At the DFT-r2SCAN level, tetragonal MoBe2(0 0 1) (I4/mmm, no. 139) shows an E_vac − EF of 3.57 eV.

At the r²SCAN+U level, rhombohedral NiAl2GeO6 (R3, no. 146) (remark: the magnetic order is undecided) shows a saturation magnetization of 0.00 T and an energy change from FM to the most stable non-FM ordering of -0.4 meV per magnetic atom.

According to DFT-r2SCAN, trigonal Mg6Cd4Ti8O9 (P-3m1, no. 164) has a calculated bandgap of 0.00 eV.

According to the study of a defect (r²SCAN, against HSE06's band edges), an Ag interstitial (Ag_i) in inverse spinel magnesium aluminium oxide (P4_122, no. 91) has an energy of formation of the defect with the Fermi energy at the gap centre, in the growth limit that favours it of 7.34 eV and an E_f(Ag_i) at EF = E_VBM + Eg/2 with μ_Ag at its elemental value of 7.34 eV.

At the DFT-r2SCAN level, hexagonal Zr3Ta2Si3C (P6_3/mcm, no. 193) shows a shear elastic modulus of 132 GPa and a modulus of elasticity in tension of 321 GPa.

At the r²SCAN+rVV10 level, hexagonal CsTi3GaSb4 (P6/mmm, no. 191) shows a shear elastic modulus of 18 GPa and a modulus of elasticity in tension of 46 GPa.

According to DFT-HSE06, MgTa2O6 (P-31m) has a calculated bandgap of 5.28 eV. Experimentally, MgTa2O6 (P42/mnm) has an optical gap of 4.28 eV (at an unstated temperature, from the absorption edge in transmission, on a single crystal).

According to G₀W₀@r²SCAN, tetragonal CsLiO (P4/nmm, no. 129) has a calculated G0W0 band gap of 3.84 eV.

At the DFT-r2SCAN level, ZnScAlO4 (R3m) shows a density ρ of 4.43 g/cm^3, an energy above the lowest-energy combination of other phases of 53 meV/atom and a cohesive energy Ec of 5.93 eV/atom.

At the r²SCAN+rVV10 level, monoclinic LaSb3Se6 (P2_1/m, no. 11) shows a density ρ of 5.64 g/cm^3, an energy above the lowest-energy combination of other phases of 10 meV/atom and a cohesive energy Ec of 3.68 eV/atom.

At the r²SCAN0 level, rhombohedral MgCN2 (magnesium carbodiimide) (R-3m, no. 166) shows a formation energy of -0.75 eV/atom. When MgCN2 (R-3m) is measured, the formation enthalpy is -60.3 kcal/mol (298 K).

According to DFT-r2SCAN, tetragonal RhAuZn (P4/nmm, no. 129) (remark: the magnetic order is undecided) has a maximum local magnetic moment of 0.59 μ_B, a saturation magnetization of 0.14 T, an unsigned degree of spin polarisation at EF of 6 % and an energy change from FM to the most stable non-FM ordering of 0.0 meV per magnetic atom.

According to DFT-r2SCAN, Li2CoN (P21/c) has a shear elastic modulus of 37 GPa and a modulus of elasticity in tension of 93 GPa.

At the r²SCAN, against HSE06's band edges level, Be at the Al position (Be_Al) in tetragonal InGaAl2N4 (I-4, no. 82) shows a donor ionization energy of 3.05 eV, an acceptor level above the VBM of 1.02 eV and a trap depth of the deepest defect level, relative to the nearest band edge of 1.02 eV.

According to r²SCANh, triclinic Ca8HgGe15O40 (P1, no. 1) has a mean atomic volume of 11.0 Å3/atom.

At the DFT-r2SCAN level, BaTiO3 (Pnma) shows a mean atomic volume of 15.0 Å3/atom. When BaTiO3 (R3m) is measured, the volume is 12.84 Å³/atom (diffraction).

According to r²SCAN+rVV10, the (0001) surface of Mg3Si2Se6 (P-31c) has an ionization potential (IP) of 5.01 eV.

According to DFT-r2SCAN, the (110) surface of Ag4Ru4O13 (P2/c) has a surface energy γ of 0.84 J m-2.

According to DFT-r2SCAN, Sc3AlO6 (R3) has a K0 of 198 GPa.

At the DFT-r2SCAN level, the (101) surface of YbTi8O6 (P2/m) shows a surface energy γ of 1.46 J m-2.

According to DFT-r2SCAN, tetragonal RaWS4 (P4/nbm, no. 125) has a mean atomic volume of 33.5 Å3/atom.

At the HSE06 with spin-orbit coupling level, zinc-blende beryllium telluride shows a calculated bandgap of 2.35 eV. When BeTe (F-43m) is measured, the band gap is 2.8 eV (indirect).

At the r²SCAN+rVV10 level, tetragonal LiLaYTiO5Cl (P4/nmm, no. 129) shows a density ρ of 4.77 g/cm^3 and a cohesive energy Ec of 6.47 eV/atom.

According to DFT-r2SCAN, orthorhombic CaSn2Te3 (Immm, no. 71) has a net magnetization of 0.00 μ_B/atom.